HSE06 gives rhombohedral ordered In0.75Al0.25Sb0.5As0.5 (space group #160) ((0001) in-plane biaxial strain of +1.2%) a computed band-gap energy of 0.00 eV.
In the lab, unstrained AgAlS2 (I-42d) shows a band gap of 3.13 eV (single crystal, room-temperature gap). PBEsol gives chalcopyrite AgAlS2 ((110) in-plane biaxial strain of +2.4%) a computed band-gap energy of 1.71 eV.
Measurements on ZrS2 (phase not stated) find a band gap of 1.68 eV (single crystal, 298 K, indirect, E perpendicular to c, optical transmission). vdW-DF-cx predicts that rhombohedral ZrS2 (space group #166) has a computed band-gap energy of 0.80 eV.
PBEsol+SOC predicts that cubic Ni3Zn (space group #221) has a computed band-gap energy of 0.00 eV.
PBEsol predicts that orthorhombic Cu3PS4 (space group #31) ((010) in-plane biaxial strain of -1.5%) has a computed band-gap energy of 1.08 eV.
rev-vdW-DF2 predicts that trigonal Zr3S3SeTe2 (space group #157) has a computed band-gap energy of 0.00 eV.
r2SCAN gives trigonal TiMo3S6Te2 (space group #156) ((0001) in-plane biaxial strain of +3%) a computed band-gap energy of 0.00 eV.
When unstrained TiO2 (brookite, Pbca) is measured, the band gap is 3.1 eV. r²SCAN0 gives brookite TiO2 (sheared by +2.25% between the [100] and [001] axes) a computed band-gap energy of 4.96 eV.
WC gives trigonal ordered Sc0.25Ga0.25Al0.5N (space group #156) (-0.5% strain applied along the [0001] axis) a computed band-gap energy of 2.94 eV.
PBEsol gives monoclinic BaMgYWO6 (space group #8) a computed band-gap energy of 0.00 eV.
GFN1-xTB (tight binding) gives tetragonal ordered Sn0.125Si0.875 (space group #121) (lattice parameters set to GeSi7 values) a computed band-gap energy of 0.00 eV.
PBEsol predicts that CaRhSn3 (space group I4mm) has a computed band-gap energy of 0.00 eV.
As measured, WB (β, orthorhombic Bf CrB-type, Cmcm) has a band gap of 0 eV (metallic, no gap). r²SCAN+rVV10 predicts that monoclinic WB (space group #11) has a computed band-gap energy of 0.00 eV.
PBEsol gives rhombohedral FrBe2BO3F2 (space group #155) ((0001) in-plane biaxial strain of -1%) a computed band-gap energy of 5.51 eV.
GW (G0W0 from r²SCAN) predicts that tetragonal CaZn3Te4 (space group #115) has a computed band-gap energy of 2.34 eV.
HSE06 gives tetragonal TaRhAuMn (space group #119) a computed band-gap energy of 0.00 eV.